Simulation summary

Within LDA, orthorhombic Cu2Si (Immm) is found to have a volume of 11.6 Å³ per atom.
When unstrained TaV2 (Fd-3m) is measured, the volume is 15.29 Å³/atom (diffraction). C15 Laves phase TaV2 (biaxial ε_∥ = -0.8%, (111) plane) was studied in PBEsol, where its volume equals 14.5 Å³ per atom.
rhombohedral Zr2Ir3Cd2 (R-3m) (uniaxial strain ε = +2.4% along [1-100]) was studied in HSE06, where its volume equals 18.9 Å³ per atom.
As measured, unstrained HgTe (F-43m) has a volume of 33.50 Å³/atom (diffraction). cinnabar mercuric telluride (biaxial ε_∥ = +1%, (11-20) plane) was studied in AM05, where its volume equals 28.7 Å³ per atom.
W3MoS5Se3 (P3m1) (+0.8% uniaxial strain along [11-20]) was studied in r²SCAN+D3(BJ), where its volume equals 19.0 Å³ per atom.
monoclinic GeSiCSn (Cc) (at p = 10 GPa) was studied in SG4, where its volume equals 16.2 Å³ per atom.
Within LDA, Tl3TaSe4 (I-43m) is found to have a volume of 28.6 Å³ per atom.
Within r²SCAN+D4, rhombohedral BaMg2P2O8 (R-3) is found to have a volume of 11.9 Å³ per atom.
rhombohedral BaPdCdGa (R3m) (uniaxial strain ε = -2% along [0001]) was studied in PBEsol, where its volume equals 25.3 Å³ per atom.
Within rVV10, rhombohedral Tl2Ga2SSe3 (R3m) is found to have a volume of 27.8 Å³ per atom.
Within rVV10, 2H-vanadium(IV) sulfide is found to have a volume of 17.9 Å³ per atom.
Within revTPSS, tetragonal RuRh3Al4 (P4/mmm) is found to have a volume of 13.2 Å³ per atom.
B2 rhodium aluminide (Pm-3m) was studied in HSE06, where its volume equals 13.1 Å³ per atom.
Experimentally, AgInTe2 (I-42d) at ambient pressure has a volume of 33.02 Å³/atom (diffraction). tetragonal silver indium ditelluride (AgInTe2) (I-42d) (at p = 0.5 GPa) was studied in PBEsol, where its volume equals 32.6 Å³ per atom.
Within PBEsol, tetragonal Al3NP2 (P-4m2) (uniaxial strain ε = -1.5% along [001]) is found to have a volume of 16.4 Å³ per atom.
Within r2SCAN, rhombohedral Ga2In2AlN5 (R-3m) is found to have a volume of 10.4 Å³ per atom.
tetragonal ScPtLi2 (P4/mmm) (at p = 10 GPa) was studied in r2SCAN, where its volume equals 14.9 Å³ per atom.
Within r2SCAN, KRb3Ag4Se4 (I4mm) is found to have a volume of 27.8 Å³ per atom.
Within PBEsol, tetragonal Th4N4I3Br (I4mm) is found to have a volume of 25.2 Å³ per atom.
Within PET-OMat-S (machine-learned potential), orthorhombic ordered Si0.5Ge0.5 (Imm2) (at p = 1 GPa) is found to have a volume of 22.8 Å³ per atom.
Within PET-OMat-S (machine-learned potential), BaCaZnSb2 (Cmc21) is found to have a volume of 32.2 Å³ per atom.
Within r2SCAN, monoclinic La4Ga2Si3Ge3 (C2) is found to have a volume of 23.0 Å³ per atom.
Within r2SCAN, rhombohedral RuAgBi2O6 (R3) (remark: doubtful) is found to have a volume of 14.0 Å³ per atom.
Within LDA, monoclinic Bi2P2Te4IBr3 (Cm) is found to have a volume of 30.4 Å³ per atom.